Computed values

C2H6Hg in P21/c by r2SCAN+D3(BJ)-ATM+SOC => ΔHf -0.1 eV/atom
Li6TaBiO8 in Fmm2, -3% uniaxial strain parallel to [010] by GW (G0W0 from PBEsol) => calculated min. direct gap 4.327 eV
Rb2NaFeBr6 in Fm-3m by DFT-PBEsol (remark: not the ground state; doubtful) => electron effective mass m* 2.09 m0
Zr2Ti4GeAs2 in Amm2, pressurized to 4.5 GPa by DFT-r2SCAN => mean atomic volume 17 Å³/atom
Sb4TeSe3Cl4 in P3m1 by PET-OMAD-S+D3(BJ) (machine-learned potential) => K0 30 GPa
NpH3 in P-3m1 by MACE-MPA-0 (machine-learned potential) (remark: doubtful) => ΔHf -0.3 eV/atom
Cr5Ir in P4/mmm, biaxially strained by -3% in the (100) plane, cell otherwise fixed by DFT-PBEsol => near-Fermi-level density of states (DOS, window half-width ≈ 0.2 eV) 0.975 states/eV per atom, max. atomic spin moment ms 0.001 μ_B, strain energy 49.37 meV per atom, ⟨σ∥⟩ (tension positive) -23.95 GPa
Tl2FeFCl3 in Immm by PBEsol+DMFT (remark: not the ground state) => maximum PM-phase persistent d-shell moment 3.887 μ_B, maximum instantaneous local moment of a d shell 3.902 μ_B
B2 RuGa in Pm-3m, -1.5% biaxial strain in the (001) plane by SCAN => mean atomic volume 13 Å³/atom [experiment: unstrained RuGa (Pm-3m): volume = 13.64 Å³/atom (diffraction)]
MnCu2Ga in F-43m by DFT-PBEsol => net spin moment 0.8 μB/atom
BaSr3SeTe3 in Amm2 by mTASK => harmonic mean of the directional hole effective masses 0.523 m0
VTe2 in P-6m2 by rev-vdW-DF2 => ΔHf -0.3 eV/atom
As4S2TeSeCl4 in Cm by rev-vdW-DF2 (remark: doubtful: it relaxed to a cell whose proportions differ from the given one's by over 8%) => mean atomic volume 24 Å³/atom
NiSnBi in R-3m by HSE06+D3(BJ) => near-Fermi-level density of states (DOS, window half-width ≈ 0.2 eV) 0.269 states/eV per atom
Pt2NiAl3 in P-4m2 by EAM (force field) => mean atomic volume 16 Å³/atom
Ba2TlVO6 in R-3, on the lattice of Ba2TlNbO6 by DFT-HSE06 (remark: doubtful) => K0 102 GPa
Tl3CdBi in P21/m by DFT-PBEsol (remark: doubtful) => near-Fermi-level density of states (DOS, window half-width ≈ 0.2 eV) 0.380 states/eV per atom
CaVS3 in Pnma by PBEsol+DMFT => maximum PM-phase persistent d-shell moment 0.873 μ_B, maximum instantaneous local moment of a d shell 1.900 μ_B, effective mass enhancement 1.811
Ti3GaVSe8 in R3m by PET-OMat-S (machine-learned potential) => Hill shear modulus 29.37 GPa, aggregate Young's modulus Y (VRH) 73.31 GPa, elastic constant C11 93.20 GPa, elastic constant C12 31.52 GPa, elastic constant C13 24.78 GPa, elastic constant C33 88.33 GPa
Y3Au2Cd3 in P-62m by DFT-HSE06 (remark: doubtful) => near-Fermi-level density of states (DOS, window half-width ≈ 0.2 eV) 0.666 states/eV per atom
ordered CdSe0.5Te0.5 in P-4m2, +2% uniaxial strain parallel to [100] by DFT-PBEsol => lowest q = 0 optical phonon frequency ν_opt (minus sign if imaginary) 38.05 cm-1
Mg5Y in P4/mmm by rSCAN (remark: doubtful: it includes the strain energy of another functional's geometry) => ΔHf 0.0 eV/atom
CrNi2Al3 in P4/mmm, biaxially strained by +2% in the (001) plane, cell otherwise fixed by DFT-PBEsol (remark: not the ground state) => net spin moment 0.0 μB/atom
POI3 in Pmn21, uniaxial [001] strain of +1.5%, laterally clamped by DD-RSH-CAM (remark: doubtful: the differences between the cells may be largely numerical noise or rounding) => calculated band gap Eg 4.4 eV